Calculated properties

cuprite-type Ag2O, (001) biaxial strain, ε = -1.6% | DFT-LDA | cell volume per atom: 17.0 Å^3/atom; vs expt.: unstrained Ag2O (Pn-3m): volume = 17.98 Å³/atom (diffraction)
WHfSe2Te2 (space group #187), uniaxial strain ∥ [11-20]: +2% | r2SCAN+D3(BJ) | density of states N(E) averaged over approximately EF ± 0.2 eV: 0.258 states/eV per atom | strain energy: 2.034 meV/atom | uniaxial stress (tension positive): 0.963 GPa
YBiGaN3 (space group #156) | PET-OMAD-S (machine-learned potential) | elastic constant C11: 168.4 GPa | elastic constant C12: 183.2 GPa | elastic constant C13: 81.08 GPa | elastic constant C33: 268.2 GPa | elastic constant C44: 39.29 GPa
ordered GaTe0.5S0.5 (space group #187), (0001) biaxial strain, ε = -1.5% | PBE+D3(BJ) | frequency of the lowest Γ-point optical mode (negative values denote imaginary frequencies): 20.43 cm-1
NbMo (space group #65) | r2SCAN meta-GGA | density of states N(E) averaged over approximately EF ± 0.2 eV: 0.620 states/eV per atom | average Fermi velocity: 7.674 10⁵ m/s
PdNiSi (space group #216) | GGA-PBEsol | density of states N(E) averaged over approximately EF ± 0.2 eV: 0.583 states/eV per atom | average Fermi velocity: 6.940 10⁵ m/s | elastic constant C11: 193.4 GPa | elastic constant C12: 160.7 GPa | elastic constant C44: -6.94 GPa
Pt3SSe5 (space group P3m1), -1% uniaxial strain along [11-20] | PBE+D3(BJ) | density of states N(E) averaged over approximately EF ± 0.2 eV: 0.213 states/eV per atom | strain energy: 0.856 meV/atom | uniaxial stress (tension positive): -1.375 GPa
rock-salt BeTe | GGA-PBE | cell volume per atom: 18.8 Å^3/atom